First-principles data

Task: estimate the LAK result for BiPS4 (Ibca) (based on the r²SCAN-rVV10 crystal structure).
Answer: theoretical lowest direct bandgap 2.09 eV

Q: What does B3LYP give for EuMg2Sb2 (P-3m1)?
A: The theoretical lowest direct bandgap is 2.35 eV.

Task: estimate the HSE06+D3 result for TlPbI3 (Cmcm).
Answer: theoretical lowest direct bandgap 2.76 eV
In experiments on it, the band gap is 2.25 eV (single crystal).

Q: What does GGA-PBE give for K2Te (Fm-3m)?
A: The theoretical lowest direct bandgap is 2.19 eV.

Q: What does r2SCAN0 give for Ca2MgSi2O7 (P-421m)?
A: The theoretical lowest direct bandgap is 7.96 eV.

Q: What does r2SCAN0 give for orthorhombic GdMnO3?
A: The theoretical lowest direct bandgap is 3.12 eV.

Q: What does B3LYP give for LiAlSi2O6 (C2/c)?
A: The theoretical lowest direct bandgap is 7.90 eV.

Task: estimate the r2SCANh result for Sm2Mn3Sb4S12 (C2/m) (with r2SCAN cell and atomic positions) (remark: 4f levels left out).
Answer: theoretical lowest direct bandgap 2.03 eV
In experiments on it, the optical gap is 1.5 eV.